Computed values

Within PBEsol, Sc2Te (#164) is found to have a formation energy of -0.63 eV per atom.

Experimentally, Zn2SrP2 (P-3m1) has a highest zone-centre phonon of 313 cm⁻¹ (film, Raman). Zn2SrP2 (#164) was studied in PBEsol (remark: without LO-TO splitting), where its highest zone-center phonon frequency equals 298 cm⁻¹.